Computed values

We ran HISS on Pr substituting for Ce in CsCeCuS3 [Cmcm] (1 in 6) (remark: doubtful) and found that its calculated maximum bandgap in the neighbourhood of the Fermi energy is 1.645 eV and its calculated electronic gap between occupied and empty levels is 0.614 eV. When the (100) surface of TaCo4Al3 [I4/mmm] (8.2 Å film) is calculated with HSE12, the total magnetic moment per atom is 0.58 μB/atom. We ran HSEsol on ZnCu2Au(100) surface [I-4m2] (slab thickness = 9.4 Å) (remark: doubtful) and found that its electronic density of states near the Fermi level (within about 0.2 eV) is 0.203 states/eV per atom. When MgEr2 [I4/mmm] is calculated with PBEsol, the avg. Fermi velocity v_F is 0.268 10⁵ m/s and the maximum site-projected spin moment is 2.329 Bohr magnetons. We ran r2SCAN+SOC on MoTi4(100) surface [P21/m] (slab thickness = 8.9 Å) (remark: doubtful: it includes the strain energy of another functional's geometry) and found that its surface energy per unit area is 2.18 J/m². We ran HSE03 on SnPdAuAg(11-20) surface [P3m1] (slab thickness = 4.6 Å) (remark: doubtful) and found that its electronic density of states near the Fermi level (within about 0.2 eV) is 0.324 states/eV per atom. We ran HSE06 on Bi3Zn2Mg2K [R-3m] (remark: doubtful: it includes the strain energy of another functional's geometry) and found that its E_form is -0.28 eV atom⁻¹. We ran HSE06 on Al-site Pt (Pt_Al) in Al2Ru [I4/mmm] (site fraction 1/18) (remark: doubtful: it includes the strain energy of another functional's geometry) and found that its substitution energy is 0.66 eV. We ran HSE06 on a (110) slab of Pd2NbZr3 (t_film ≈ 10 Å, surface ∥ parent {110}_cubic, outermost Pd → Cu) and found that its work function φ is 3.97 eV. We ran r2SCAN on MgLaZn2In [F222] and found that its E_form is -0.43 eV atom⁻¹. We ran vdW-DF2 on Bi-site Ni (Ni_Bi) in tetragonal zircon VBiO4 [I41/amd] (site fraction 1/8) and found that its calculated maximum bandgap in the neighbourhood of the Fermi energy is 1.332 eV and its calculated electronic gap between occupied and empty levels is 0.263 eV. When the (110) surface of FeCr2Se4 [C2/m] (6.8 Å film) is calculated with PBEsol, the total magnetic moment per atom is 1.01 μB/atom. When a neutral Rh vacancy defect (Vac_Rh) (14-fold site) in Al2CuRh3 [P4/mmm] (relative to the pure elements, supercell of 24 atoms) is calculated with BEEF-vdW (remark: doubtful: it includes the strain energy of another functional's geometry), the formation enthalpy is 2.09 eV. We ran HSE06 on TlBeCl3(110) surface [C2/m] (slab thickness = 20.4 Å) and found that its calculated minimum direct energy gap is 5.388 eV. When a neutral O vacancy defect (Vac_O) (site 1 of 2) in PdO2F2 [P-1] (relative to the pure elements, supercell of 30 atoms) is calculated with HSE06 (remark: doubtful: it includes the strain energy of another functional's geometry), the formation enthalpy is 0.52 eV. When a sheet of As2Se3 [C2/m] (1 layer) is calculated with HSE06@PBE, the calculated band gap is 1.19 eV. Experiment gives bulk As2Se3 (amorphous) an optical gap of 1.76 eV (298 K, Tauc gap). We ran r2SCAN on a neutral Zr vacancy defect (Vac_Zr) in Co4TaZr [F-43m] (24 atoms per supercell) (remark: doubtful) and found that its net spin magnetisation per cell is 20.04 Bohr magnetons. When CuMgP [P4/nmm] is calculated with PET-MAD-S 1.6 (machine-learned potential), the E_form is -0.50 eV atom⁻¹. We ran r2SCAN-L on Al7NiTi4(001) surface [Immm] (slab thickness = 18.0 Å) (remark: doubtful: it includes the strain energy of another functional's geometry) and found that its surface energy per unit area is 1.72 J/m². When a neutral Sc vacancy in ScPt5P [P4/mmm] (28-atom cell) is calculated with optB88-vdW, the electronic density of states near the Fermi level (within about 0.4 eV) is 0.385 states/eV per atom. When Ga2In3Sb5 [I-4m2] is calculated with PBEsol, the E_form is -0.08 eV atom⁻¹. We ran WC on Cl substituting for O (site 1 of 4) in MgHfTi2O7 [C2] (1 in 21) and found that its net spin magnetisation per cell is 1 Bohr magnetons and its maximum site-projected spin moment is 0.689 Bohr magnetons. When YAlO3 [Pmc21] is calculated with PBEsol, the modulus of rigidity (Hill average) is 79.84 GPa, the polycrystalline Young's modulus (Hill) is 201.1 GPa, the Voigt-Reuss-Hill Poisson ratio ν_VRH is 0.259, the longitudinal acoustic velocity (polycrystalline average) is 6.999 km/s and the transverse elastic wave velocity in the polycrystal is 3.989 km/s. Measurements on YAlO3 (Pnma) find a longitudinal speed of sound of 8.13 km/s (at room temperature, from the elastic moduli and density). Measurements on YAlO3 (perovskite structure, Pnma) find a transverse speed of sound of 4.57 km/s (polycrystal). When the (110) surface of Cs2RbAsF6 [Fm-3m] (6.6 Å film) is calculated with r2SCAN-L, the conduction band minimum below the vacuum level is 0.75 eV.